PW91 gives Bi2O2Se [I4/mmm, tetragonal] a computed min. direct gap of 1.507 eV.
PBE gives CaSnHf2O6 [Amm2, orthorhombic] a computed min. direct gap of 3.071 eV.
B3LYP gives CuAu-I-type Ga2SbAs (+1.5% (100) biaxial strain) (remark: doubtful: the run may have ended in a false, metastable or unconverged electronic or spin state) a computed min. direct gap of 0.285 eV. When unstrained GaAs0.5Sb0.5 (alloy, F-43m) is measured, the band gap is 0.81 eV.
PBE0@PBE gives SnSi4C5 [P3m1, trigonal] (+1.6% (0001) biaxial strain) a computed min. direct gap of 3.926 eV.
r2SCAN predicts that Zr2N2S [P63/mmc, hexagonal] (+1.5% shear deformation between [1-100] and [11-20]) has a computed min. direct gap of 1.979 eV.
LDA predicts that TiZrO4 [Pmmn, orthorhombic] (in the unit cell of HfZrO4) has a computed min. direct gap of 2.079 eV. Experimentally, unstrained TiZrO4 (alloy, Pbcn) has a band gap of 3.65 eV (diffuse reflectance at room temperature).
r2SCAN+D3(BJ) gives cubic Rb2AgSbCl6 (+1.2% (111) biaxial strain) a computed min. direct gap of 2.629 eV.
r2SCAN predicts that Mg2Zn3S3Se2 [R3m, rhombohedral] has a computed min. direct gap of 2.534 eV.